Calculated properties

crystal & symmetry & case & method & remark & result & expt. \\
\hline
LuSc2InN & P4/mmm & - & WC & - & ΔH_f -1.18 eV per atom & - \\
MgCdZnSe3 & Imm2 & - & HISS+SOC & - & calculated direct gap E_g,dir 2.601 eV & - \\
Zr3NbAl2C2 & P3m1 & - & PBEsol & - & wavenumber of the lowest-lying optical phonon at the Brillouin zone centre (negative if imaginary) 72.98 1/cm; phonon-induced electrical resistivity parallel to the basal plane at 300 K 29.88 μΩ·cm; ρ_ph(300 K) along c 57.52 μΩ·cm; total EPC strength λ 0.349; average distance an electron travels between collisions at 300 K 7.117 nm & - \\
Pb2Ti3O8 & C2/m & - & r2SCAN & without LO-TO splitting & highest-frequency Γ mode without LO–TO splitting 681 1/cm & - \\
BaAgSeF & P4/nmm & +1% uniaxial strain along [100] & r2SCAN & - & wavenumber of the lowest-lying optical phonon at the Brillouin zone centre (negative if imaginary) 47.80 1/cm & - \\
Ga3AlAs2Sb2 & R3m & - & r2SCAN & - & ΔH_f -0.32 eV per atom & - \\
LaZrCo2Pb2 & P-3m1 & - & PBEsol & - & ΔH_f -0.30 eV per atom & - \\
In3AlP2As2 & Amm2 & - & LDA & doubtful: it includes the strain energy of another functional's geometry & ΔH_f -0.27 eV per atom & - \\
LaCuGa2Al & I-4m2 & - & PBEsol & - & bulk modulus B_0 90 GPa & - \\
ScAgCd2 & Fm-3m & +0.8% biaxial strain in the (111) plane & SevenNet-l3i5 (machine-learned potential) & - & E_strain 0.885 meV/atom; ⟨σ_∥⟩ (tension positive) 0.865 GPa & - \\
NbRh2Cu & P4/mmm & - & PBEsol+SOC & - & density of states N(E) averaged over approximately E_F ± 0.2 eV 0.243 states/eV per atom; mean carrier speed at the Fermi energy 4.831 10⁵ m/s & - \\
D022 TaPd3 & I4/mmm & +3% biaxial strain in the (001) plane & HSE06 & - & wavenumber of the lowest-lying optical phonon at the Brillouin zone centre (negative if imaginary) 103.2 1/cm & - \\
Tl2TeSeO6F2 & Pm & - & PBEsol & - & orientationally averaged electronic relative permittivity ε_r,∞ 4.357; mean long-wavelength refractive index 2.087 & - \\
InAsSSe3 & P1 & - & PBEsol & doubtful & static dielectric constant 17.6 & - \\
CdGa4P4Se & R3m & +1.8% shear strain between [1-100] and [11-20] & HSE06 & - & nearest-neighbor distance averaged over all atoms 2.393 Å; shortest Ga–neighbor distance in the first coordination shell 2.372 Å; distance from gallium to the furthest atom in its first coordination sphere 2.423 Å & - \\
Ti4BN3 & R-3m & - & vdW-DF3-opt2 & - & calculated VBM–CBM gap 0.00 eV & - \\
TlCu2InCl6 & R-3 & at 2 GPa & PET-OMat-S (machine-learned potential) & - & volume per atom 25.9 Å³ per atom & - \\
MgHgTe2 & P-4m2 & - & PBEsol & - & Hill shear modulus 12.46 GPa; aggregate Young's modulus Y (VRH) 33.78 GPa; maximum phonon frequency at Γ (simulation cell) 252.2 1/cm; alloy formation enthalpy from the F-43m parent compounds HgTe and MgTe 13.66 meV/atom; Poisson's ratio (Voigt–Reuss–Hill average) 0.355; polycrystalline longitudinal sound velocity 3.076 km s⁻¹ & - \\
BaCaBiBr & R-3m & - & PET-MAD-S 1.6 (machine-learned potential) & - & c44 18.98 GPa; Poisson's ratio (Voigt–Reuss–Hill average) 0.284; polycrystalline longitudinal sound velocity 3.045 km s⁻¹; aggregate shear-wave velocity V_S 1.672 km s⁻¹; θ_D^el 162.5 K & - \\
LiAgAl2Se3Te & P1 & - & MN15-L & - & m_e* 0.32 m_e & - \\
Ag2Te2Se & C2/m & +2.4% shear strain between [100] and [010] & PBEsol & - & nearest-neighbor distance averaged over all atoms 2.751 Å; shortest Se–neighbor distance in the first coordination shell 2.772 Å; distance from selenium to the furthest atom in its first coordination sphere 2.782 Å & - \\
Hf4RhGa & P4/mmm & - & HSE06 & - & ΔH_f -0.56 eV per atom & - \\
LaMn2Ge2N & Cmmm & +2% biaxial strain in the (001) plane & HSE03 & - & volume per atom 17.4 Å³ per atom & - \\
Co2NiAl3 & P4/mmm & - & AM05 & - & density of states N(E) averaged over approximately E_F ± 0.2 eV 0.580 states/eV per atom & - \\
Al6AsPS4 & C2/m & - & PET-MAD-S 1.6 (machine-learned potential) & - & Hill shear modulus 42.35 GPa; aggregate Young's modulus Y (VRH) 109.3 GPa; Poisson's ratio (Voigt–Reuss–Hill average) 0.291; polycrystalline longitudinal sound velocity 6.655 km s⁻¹; aggregate shear-wave velocity V_S 3.614 km s⁻¹; θ_D^el 467.8 K & - \\
Ga3AlP4 & I-42m & - & r2SCAN & - & maximum phonon frequency at Γ (simulation cell) 444.7 1/cm & - \\
ScSi2 & Cmcm & - & PET-OMAD-S (machine-learned potential) & without LO-TO splitting & highest-frequency Γ mode without LO–TO splitting 431 1/cm & - \\
VPd3Cu2 & P4/mmm & - & HISS+SOC & - & calculated VBM–CBM gap 0.00 eV & - \\
Mg2STe & P3m1 & at 4 GPa & r2SCAN & - & wavenumber of the lowest-lying optical phonon at the Brillouin zone centre (negative if imaginary) 59.54 1/cm; lattice thermal conductivity at 300 K, averaged over x, y and z 9.215 W m⁻¹ K⁻¹; lattice thermal conductivity perpendicular to the c axis at 300 K 9.898 W m⁻¹ K⁻¹; c-axis component of the lattice thermal conductivity tensor at 300 K 7.850 W m⁻¹ K⁻¹; lattice thermal conductivity (κ_xx + κ_yy + κ_zz)/3 at 300 K with one isotope per element 9.482 W m⁻¹ K⁻¹ & - \\
TiO2 & C2/m & on the lattice of HfO2 & r2SCAN & without LO-TO splitting & highest-frequency Γ mode without LO–TO splitting 669 1/cm & unstrained TiO2 (rutile, P42/mnm): highest zone-centre phonon = 826 cm⁻¹ (Raman) \\
In3AlP3As & Pmm2 & on the lattice of Ga3AlP3As & HSE06 & - & calculated direct gap E_g,dir 1.992 eV & - \\
Ni5SiAs & P4/mmm & - & HSE06 & - & density of states N(E) averaged over approximately E_F ± 0.2 eV 0.370 states/eV per atom & - \\